The (11-20) facet of ordered Cd0.5Zn0.5Te (P3m1) (6.8 Å thick layer) was studied in HSE06@PBE, where its calculated Eg^dir equals 2.580 eV. The (11-20) facet of cadmium tin molybdenum oxide (CdSnMoO6) (P312) (5.3 Å thick layer) was studied in GGA-PBE, where its calculated Eg^dir equals 2.443 eV. The (11-20) facet of GaInAsSb (P3m1) (4.4 Å thick layer) was studied in GGA-PBE, where its calculated Eg^dir equals 1.553 eV. The (010) surface of AlTaO4 (Pbcn) (16.9 Å film) was studied in HSE06@PBE, where its calculated Eg^dir equals 5.242 eV. Within HSE06@PBE, ordered Hf0.5Zr0.5Se2 (P2_1/m) is found to have a calculated Eg^dir of 1.134 eV. In experiments on BP (F-43m), the smallest direct gap is 4.25 eV (film, photo- and electroreflectance). The (110) surface of zinc-blende BP (F-43m) (8.0 Å film) was studied in WC, where its calculated Eg^dir equals 1.128 eV. When bulk Sn3N4 (γ, spinel, Fd-3m) is measured, the band gap is 1.6 eV (direct, approximate). The (0001) surface of β-Sn3N4 (P63/m) (6.9 Å film) was studied in r²SCAN, where its calculated Eg^dir equals 0.380 eV. The (010) facet of ordered Sn0.25Si0.75 (Fmm2) (slab thickness 9.7 Å, H-passivated) was studied in HSE06@PBE, where its calculated Eg^dir equals 1.534 eV.